tin (Sn) (Fd-3m), external pressure of 8 GPa by DFT-PBEsol -> volume 30.3 Å3/atom [lab value: Sn (Fd-3m) at ambient pressure: volume = 34.19 Å³/atom (diffraction)]
Sn3SiO8 (R-3), +1% uniaxial deformation along [11-20] by vdW-DF-cx -> computed band gap Eg 0.72 eV